{"formula": "ZrSn2O6", "sg": "P-31m, No. 162", "xc": "DFT-PBEsol", "mean atomic volume [Å³ per atom]": 12.2}
{"formula": "Fe2Pt5Zn", "sg": "I4/mmm, No. 139", "case": "(001)-layered antiferromagnetic order", "xc": "DFT-r2SCAN", "mean atomic volume [Å³ per atom]": 14.4}
{"formula": "Ni3GeSe4", "sg": "Fmm2", "xc": "DFT-r2SCAN", "mean atomic volume [Å³ per atom]": 19.7}
{"formula": "C6H8As2O4S", "sg": "P21/m", "xc": "HSE06+D3", "mean atomic volume [Å³ per atom]": 13.9}
{"formula": "Ti2Co", "sg": "I4/mmm, No. 139", "case": "ε_[110] = +1.2%, uniaxial", "xc": "PET-OMat-S (machine-learned potential)", "mean atomic volume [Å³ per atom]": 14.3, "experiment": "unstrained Ti2Co (Fd-3m): volume = 12.70 Å³/atom (diffraction)"}
{"formula": "HfZrMo4O16", "sg": "C2, No. 5", "case": "pressure: 10 GPa", "xc": "DFT-PBEsol", "mean atomic volume [Å³ per atom]": 11.7}
{"formula": "PtRu2NiGe4", "sg": "Pm, No. 6", "xc": "PET-OMat-S (machine-learned potential)", "mean atomic volume [Å³ per atom]": 15.2}
{"formula": "SrHg2Sn2", "sg": "P21/m, No. 11", "xc": "OFR2", "mean atomic volume [Å³ per atom]": 27.8}